Computed values

| Crystal | Space group | measured | Method | Remark | Result |
|---|---|---|---|---|---|
| orthorhombic K2C3O3N3H | Cmcm, no. 63 | - | DFT (r2SCAN) | - | ε_∞ 2.63; lattice contribution to the static dielectric constant 3.61; refractive index 1.62; optical birefringence 0.292; sub-gap reflectivity R 0.056; α_e 12.5 Å³ per formula unit |
| AgGa5S8 | P-42m | - | hybrid DFT (HSE06) | - | ε_∞ 5.33; refractive index 2.31; optical birefringence 0.009; sub-gap reflectivity R 0.156; α_e 43.1 Å³ per formula unit |
| tetragonal zirconium tungsten oxide (ZrWO4) | I41/amd, no. 141 | - | r²SCAN+U and HSE06 | - | ε_∞ 5.42; lattice contribution to the static dielectric constant 17.4; refractive index 2.33; optical birefringence 0.017; sub-gap reflectivity R 0.159; α_e 9.03 Å³ per formula unit |
| Bi2B8O15 | P21 | - | hybrid DFT (HSE06) | - | ε_∞ 2.84; refractive index 1.69; optical birefringence 0.132; sub-gap reflectivity R 0.065; α_e 27.3 Å³ per formula unit |
| orthorhombic lithium tantalum oxide (LiTaO3) | Pnma, no. 62 | LiTaO3 (R3c): electronic permittivity = 4.527 (single crystal, along c, 300 K, polarized infrared reflectivity), refractive index = 2.1834 (single crystal, at 600 nm), size of the birefringence = 0.002 (stoichiometric composition) | DFT (r2SCAN) | has imaginary modes | ε_∞ 4.56; refractive index 2.14; optical birefringence 0.451; sub-gap reflectivity R 0.131; α_e 6.57 Å³ per formula unit; maximum polar-mode LO frequency ω_LO 897 cm⁻¹ |
| rhombohedral lanthanum bismuth tin oxide (La3BiSn4O14) | R-3m, no. 166 | - | DFT (r2SCAN) | has imaginary modes | ε_∞ 4.49; refractive index 2.12; optical birefringence 0.024; sub-gap reflectivity R 0.129; α_e 39.3 Å³ per formula unit; maximum polar-mode LO frequency ω_LO 652 cm⁻¹ |
| cubic barium holmium ruthenium oxide (Ba2HoRuO6) | Fm-3m, no. 225 | - | r²SCAN and HSE06 | - | ε_∞ 5.03; lattice contribution to the static dielectric constant 20.2; refractive index 2.24; optical birefringence 0.000; sub-gap reflectivity R 0.147; α_e 19.8 Å³ per formula unit |
| monoclinic hafnium vanadium oxide (HfV3O9) | Cc, no. 9 | - | r²SCAN+U and HSE06 | - | ε_∞ 3.86; lattice contribution to the static dielectric constant 9.28; refractive index 1.97; optical birefringence 0.059; sub-gap reflectivity R 0.106; α_e 25.5 Å³ per formula unit |
| orthorhombic bismuth gallium oxide (Bi2Ga4O9) | Pbam, no. 55 | refractive index = 2.113 (at 580 nm, middle principal value, prism method) | hybrid DFT (HSE06) | - | ε_∞ 4.09; refractive index 2.02; optical birefringence 0.062; sub-gap reflectivity R 0.114; α_e 23.7 Å³ per formula unit |
| rhombohedral nickel scandium titanium oxide (NiSc2TiO6) | R3, no. 146 | - | r²SCAN+U and HSE06 | - | ε_∞ 4.59; lattice contribution to the static dielectric constant 14.6; refractive index 2.14; optical birefringence 0.049; sub-gap reflectivity R 0.132; α_e 14.1 Å³ per formula unit |
| AlCl3 | C2/m | refractive index = 1.56 (at 589 nm) | hybrid DFT (HSE06) | - | ε_∞ 2.97; refractive index 1.72; optical birefringence 0.099; sub-gap reflectivity R 0.071; α_e 8.35 Å³ per formula unit |
| CaCoF5 | C2/c | - | hybrid DFT (HSE06) | - | ε_∞ 2.26; refractive index 1.50; optical birefringence 0.059; sub-gap reflectivity R 0.040; α_e 7.03 Å³ per formula unit |
| cubic Ga4SbAs3 | P-43m, no. 215 | - | hybrid DFT (HSE06) | - | ε_∞ 11.8; refractive index 3.43; optical birefringence 0.000; sub-gap reflectivity R 0.301; α_e 35.8 Å³ per formula unit |
| tetragonal lanthanum tantalum sulfide (LaTaS4) | I41/amd, no. 141 | - | hybrid DFT (HSE06) | - | ε_∞ 5.43; refractive index 2.33; optical birefringence 0.240; sub-gap reflectivity R 0.160; α_e 24.0 Å³ per formula unit |
| Ba3SrMg4F16 | Cm | - | hybrid DFT (HSE06) | - | ε_∞ 2.14; refractive index 1.46; optical birefringence 0.027; sub-gap reflectivity R 0.035; α_e 22.4 Å³ per formula unit |
| luzonite-type In3GaAs4 | P-43m | - | hybrid DFT (HSE06) | - | ε_∞ 11.7; refractive index 3.42; optical birefringence 0.000; sub-gap reflectivity R 0.299; α_e 39.7 Å³ per formula unit |
| monoclinic Ge4SiS6 | Cc, no. 9 | - | hybrid DFT (HSE06) | - | ε_∞ 7.06; refractive index 2.66; optical birefringence 0.176; sub-gap reflectivity R 0.205; α_e 41.6 Å³ per formula unit |
| monoclinic magnesium mercury selenide (MgHgSe2) | Cm, no. 8 | - | r²SCAN and r²SCAN+rVV10 | - | ε_∞ 6.66; lattice contribution to the static dielectric constant 5.99; refractive index 2.58; optical birefringence 0.104; sub-gap reflectivity R 0.195; α_e 17.1 Å³ per formula unit |
| Tl3Co(NO2)6 | Fm-3 | - | hybrid DFT (HSE06) | - | ε_∞ 3.59; refractive index 1.89; optical birefringence 0.000; sub-gap reflectivity R 0.095; α_e 34.0 Å³ per formula unit |
| Li3GaN2 | Ia-3 | - | DFT (r2SCAN) | - | ε_∞ 4.75; lattice contribution to the static dielectric constant 5.99; refractive index 2.18; optical birefringence 0.000; sub-gap reflectivity R 0.138; α_e 7.24 Å³ per formula unit |
| orthorhombic barium calcium zinc fluoride (BaCaZnF6) | Imma, no. 74 | - | hybrid DFT (HSE06) | - | ε_∞ 2.23; refractive index 1.49; optical birefringence 0.031; sub-gap reflectivity R 0.039; α_e 9.18 Å³ per formula unit |
| tetragonal lanthanum silver telluride (La5AgTe8) | I-4, no. 82 | - | hybrid DFT (HSE06) | - | ε_∞ 10.4; refractive index 3.23; optical birefringence 0.042; sub-gap reflectivity R 0.278; α_e 80.8 Å³ per formula unit |
| FeCrF6 | R-3 | - | r²SCAN+U and HSE06 | - | ε_∞ 2.63; lattice contribution to the static dielectric constant 4.10; refractive index 1.62; optical birefringence 0.028; sub-gap reflectivity R 0.056; α_e 8.10 Å³ per formula unit |
| cubic ReTeS | F-43m, no. 216 | - | DFT (r2SCAN) | - | ε_∞ 15.3; lattice contribution to the static dielectric constant 0.68; refractive index 3.91; optical birefringence 0.000; sub-gap reflectivity R 0.351; α_e 12.8 Å³ per formula unit |
| Ruddlesden-Popper Al2La2SrO7 | - | - | hybrid DFT (HSE06) | - | ε_∞ 3.89; refractive index 1.97; optical birefringence 0.004; sub-gap reflectivity R 0.107; α_e 17.0 Å³ per formula unit |
| LaMoO4 | P4/nbm | - | r²SCAN+U and HSE06 | - | ε_∞ 4.49; refractive index 2.12; optical birefringence 0.052; sub-gap reflectivity R 0.129; α_e 10.8 Å³ per formula unit; maximum polar-mode LO frequency ω_LO 853 cm⁻¹ |
| cubic strontium iron osmium oxide (Sr2FeOsO6) | Fm-3m, no. 225 | - | r²SCAN+U and HSE06 | has imaginary modes | ε_∞ 5.88; refractive index 2.43; optical birefringence 0.000; sub-gap reflectivity R 0.173; α_e 18.1 Å³ per formula unit; maximum polar-mode LO frequency ω_LO 780 cm⁻¹ |
| triclinic Te2O3F2 | P-1, no. 2 | - | hybrid DFT (HSE06) | - | ε_∞ 3.84; refractive index 1.96; optical birefringence 0.148; sub-gap reflectivity R 0.105; α_e 11.5 Å³ per formula unit |
| WSeS | P-3m1 | - | hybrid DFT (HSE06) | - | ε_∞ 10.8; refractive index 3.29; optical birefringence 1.298; sub-gap reflectivity R 0.285; α_e 10.6 Å³ per formula unit |
| tetragonal platinum titanium oxide (PtTiO4) | I41md, no. 109 | - | hybrid DFT (HSE06) | - | ε_∞ 6.92; refractive index 2.63; optical birefringence 0.244; sub-gap reflectivity R 0.202; α_e 10.2 Å³ per formula unit |
| Tl3SbS3 | R3m | - | r²SCAN and r²SCAN+rVV10 | - | ε_∞ 9.09; lattice contribution to the static dielectric constant 12.7; refractive index 3.01; optical birefringence 0.231; sub-gap reflectivity R 0.252; α_e 33.7 Å³ per formula unit |
| tetragonal magnesium mercury telluride (MgHg3Te4) | I-42m, no. 121 | - | r²SCAN and r²SCAN+rVV10 | - | ε_∞ 10.5; lattice contribution to the static dielectric constant 7.06; refractive index 3.23; optical birefringence 0.016; sub-gap reflectivity R 0.278; α_e 49.8 Å³ per formula unit |